{"compound": "Ga₈Al₄As₂BiSb₉", "space_group": "P3m1", "system": "intermediate pair configuration", "method": "CAM-B3LYP+SOC", "computed largest E_g near the Fermi energy [eV]": 1.798, "computed energy of the lowest unoccupied state relative to the highest occupied state [eV]": 1.798}
{"compound": "rubidium lutetium oxide RbLuO₂", "space_group": "P6₃/mmc", "system": "Liᵢ (q = 0), 32-atom simulation cell", "method": "r²SCAN", "computed largest E_g near the Fermi energy [eV]": 3.868, "computed energy of the lowest unoccupied state relative to the highest occupied state [eV]": 0.000}
{"compound": "double perovskite Ca₂FeOsO₆", "system": "Nb_Os, 1 out of 4", "method": "HSE", "remark": "doubtful", "computed largest E_g near the Fermi energy [eV]": 2.249, "computed energy of the lowest unoccupied state relative to the highest occupied state [eV]": 2.249, "total magnetic moment per cell [μB]": 11, "maximum local spin moment [μB]": 4.179, "expt.": "undoped Ca2FeOsO6 (P21/c): band gap 1.2 eV"}
{"compound": "FeAlF6", "space_group": "R-3", "system": "neutral Fe-on-Al antisite, 32-atom cell", "method": "HSE", "computed largest E_g near the Fermi energy [eV]": 4.296, "computed energy of the lowest unoccupied state relative to the highest occupied state [eV]": 4.296, "total magnetic moment per cell [μB]": 25, "maximum local spin moment [μB]": 4.306}
{"compound": "YCu4In", "space_group": "F-43m", "method": "r2SCAN0", "computed largest E_g near the Fermi energy [eV]": 0.636, "computed energy of the lowest unoccupied state relative to the highest occupied state [eV]": 0.636}
{"compound": "calcite-type NiCO₃", "method": "GGA-PBEsol", "remark": "not the ground state", "computed largest E_g near the Fermi energy [eV]": 0.813, "computed energy of the lowest unoccupied state relative to the highest occupied state [eV]": 0.813}
{"compound": "H₃Sn₂PCO₃Cl₂", "space_group": "P1̄", "method": "r2SCAN+rVV10", "computed largest E_g near the Fermi energy [eV]": 3.740, "computed energy of the lowest unoccupied state relative to the highest occupied state [eV]": 3.740}
{"compound": "Ca₄AsBiO", "space_group": "I4mm", "system": "N_O, 1 out of 5", "method": "GGA-PBEsol", "computed largest E_g near the Fermi energy [eV]": 0.973, "computed energy of the lowest unoccupied state relative to the highest occupied state [eV]": 0.000}
{"compound": "ZrPtSSe3", "space_group": "Pm", "system": "neutral S-on-Se antisite (site 3 of 3), 24-atom cell", "method": "r2SCAN+D3(BJ)", "computed largest E_g near the Fermi energy [eV]": 0.504, "computed energy of the lowest unoccupied state relative to the highest occupied state [eV]": 0.504}
{"compound": "CsB₃H₃", "space_group": "Fm3̄m", "method": "r2SCAN+SOC", "computed largest E_g near the Fermi energy [eV]": 4.522, "computed energy of the lowest unoccupied state relative to the highest occupied state [eV]": 4.522}
{"compound": "LiBaPO4", "space_group": "Cc", "system": "N substituting for O (site 2 of 4), 1 in 24", "method": "HSE", "computed largest E_g near the Fermi energy [eV]": 3.018, "computed energy of the lowest unoccupied state relative to the highest occupied state [eV]": 2.545, "total magnetic moment per cell [μB]": 1, "maximum local spin moment [μB]": 0.549}
{"compound": "Cu₂Al₂S₃Te", "space_group": "C2", "method": "r2SCAN+rVV10", "computed largest E_g near the Fermi energy [eV]": 1.592, "computed energy of the lowest unoccupied state relative to the highest occupied state [eV]": 1.592}
{"compound": "TlSnGaF6", "space_group": "P3", "method": "DD-PBE0", "computed largest E_g near the Fermi energy [eV]": 7.004, "computed energy of the lowest unoccupied state relative to the highest occupied state [eV]": 7.004}
{"compound": "MgAl2GeN4", "space_group": "Pm", "method": "HSE", "computed largest E_g near the Fermi energy [eV]": 3.672, "computed energy of the lowest unoccupied state relative to the highest occupied state [eV]": 3.672}
{"compound": "MgCd5S4Te2", "space_group": "P3m1", "system": "neutral S vacancy (site 2 of 4), 36-atom cell", "method": "optB88-vdW", "computed largest E_g near the Fermi energy [eV]": 0.332, "computed energy of the lowest unoccupied state relative to the highest occupied state [eV]": 0.332}
{"compound": "cadmium tin oxide CdSn₅O₆", "space_group": "P1", "method": "HSE06+D3(BJ)", "computed largest E_g near the Fermi energy [eV]": 0.801, "computed energy of the lowest unoccupied state relative to the highest occupied state [eV]": 0.801}
{"compound": "KB₃S₅", "space_group": "P1", "system": "Al_B (site 2 of 3), 1 out of 12", "method": "HSE", "computed largest E_g near the Fermi energy [eV]": 3.468, "computed energy of the lowest unoccupied state relative to the highest occupied state [eV]": 3.468}
{"compound": "Th2NBiO", "space_group": "I-4m2", "system": "S substituting for N, 1 in 5", "method": "HSE", "computed largest E_g near the Fermi energy [eV]": 0.722, "computed energy of the lowest unoccupied state relative to the highest occupied state [eV]": 0.000}
{"compound": "half-Heusler ZrIrAs", "space_group": "F4̄3m", "system": "As_Zr (q = 0), 48-atom simulation cell", "method": "r²SCAN", "computed largest E_g near the Fermi energy [eV]": 0.480, "computed energy of the lowest unoccupied state relative to the highest occupied state [eV]": 0.000}
{"compound": "In₆GaP₃As₄", "space_group": "R3m", "method": "HSEsol", "computed largest E_g near the Fermi energy [eV]": 0.774, "computed energy of the lowest unoccupied state relative to the highest occupied state [eV]": 0.774}
{"compound": "scheelite SrWO₄", "system": "Lu_Sr, doped with 10% lutetium", "method": "HSE", "computed largest E_g near the Fermi energy [eV]": 5.571, "computed energy of the lowest unoccupied state relative to the highest occupied state [eV]": 0.069, "total magnetic moment per cell [μB]": 1}
{"compound": "β-BiTaO₄", "system": "Lu_Bi (site 2 of 2), 1 out of 4", "method": "HSE", "computed largest E_g near the Fermi energy [eV]": 4.329, "computed energy of the lowest unoccupied state relative to the highest occupied state [eV]": 4.329, "expt.": "undoped BiTaO4 (P-1): band gap 2.77 eV (powder, UV-visible diffuse reflectance)"}
{"compound": "MgNbRuAl intermetallic", "space_group": "F4̄3m", "system": "Mg_Ru (q = 0), 32-atom simulation cell", "method": "HSE", "computed largest E_g near the Fermi energy [eV]": 0.255, "computed energy of the lowest unoccupied state relative to the highest occupied state [eV]": 0.000}
{"compound": "Zn5S3Te2", "space_group": "R3m", "system": "Bi substituting for S (site 3 of 3), 1 in 12", "method": "PBEsol0", "remark": "doubtful: the run may have ended in a false, metastable or unconverged electronic or spin state", "computed largest E_g near the Fermi energy [eV]": 1.219, "computed energy of the lowest unoccupied state relative to the highest occupied state [eV]": 0.000, "total magnetic moment per cell [μB]": 0.000, "maximum local spin moment [μB]": 0.048}